Calculated properties

Compound; Space group; experimental value; Functional; Remark; Bulk modulus divided by modulus of rigidity; P-wave velocity VP [km s⁻¹]; Shear wave velocity [km s⁻¹]; Average elastic wave velocity vm [km s⁻¹]; Debye temperature θD [K]; Minimum phonon thermal conductivity [W m⁻¹ K⁻¹]
NiPd3O6; Cmmm; -; r²SCAN+U; -; 3.15; 6.34; 3.00; 3.37; 452; 1.4
Sr8Rh5; Pm-3m; -; r2SCAN; metallic, and in good metals electrons carry most of the heat; 2.71; 3.27; 1.62; 1.82; 176; 0.38
LaAgGaAl2; Imm2; -; r2SCAN; metallic, and in good metals electrons carry most of the heat; 1.58; 5.02; 2.94; 3.26; 353; 0.80
BaZrTeO6; P-31c; -; r2SCAN; -; 2.35; 5.21; 2.72; 3.04; 358; 0.92
KOsOF4; C2/m; -; r2SCAN; -; 1.47; 3.81; 2.28; 2.52; 310; 0.79
Sr3Rh2Sn4; C2/m; -; r2SCAN; metallic, and in good metals electrons carry most of the heat; 2.02; 3.73; 2.04; 2.27; 225; 0.48
NiPdAl2; P4/mmm; -; r2SCAN; metallic, and in good metals electrons carry most of the heat; 2.45; 6.19; 3.18; 3.56; 452; 1.3
BaCaPdO3; C2/m; -; r2SCAN; -; 2.07; 5.39; 2.92; 3.26; 391; 1.0
barium ditelluride; Pnma; -; r²SCAN+rVV10; -; 1.62; 3.37; 1.96; 2.17; 195; 0.37
tetragonal BaNi2As2; -; BaNi2As2 (C2/m): Debye temperature = 250 K (from the low-temperature heat capacity); r2SCAN; metallic, and in good metals electrons carry most of the heat; 2.45; 4.03; 2.07; 2.32; 254; 0.62
CuAu3Ga; P-1; -; r2SCAN; metallic, and in good metals electrons carry most of the heat; 7.31; 3.30; 1.12; 1.28; 151; 0.49
Y6Ni2Zn; Immm; -; r2SCAN; metallic, and in good metals electrons carry most of the heat; 2.40; 4.13; 2.14; 2.40; 245; 0.55
Sc5Pd4Zn; P4/mmm; -; r2SCAN; metallic, and in good metals electrons carry most of the heat; 3.13; 4.89; 2.31; 2.60; 296; 0.77
BaNb2O3(PO4)2; R-3c; -; r2SCAN; -; 1.01; 5.07; 3.31; 3.63; 451; 1.1
Y2Mg2Pd3; C2/m; -; r2SCAN; metallic, and in good metals electrons carry most of the heat; 2.97; 4.20; 2.02; 2.27; 246; 0.60
VFePt6; P4/mmm; -; r2SCAN; metallic, and in good metals electrons carry most of the heat; 2.41; 4.67; 2.41; 2.70; 328; 0.88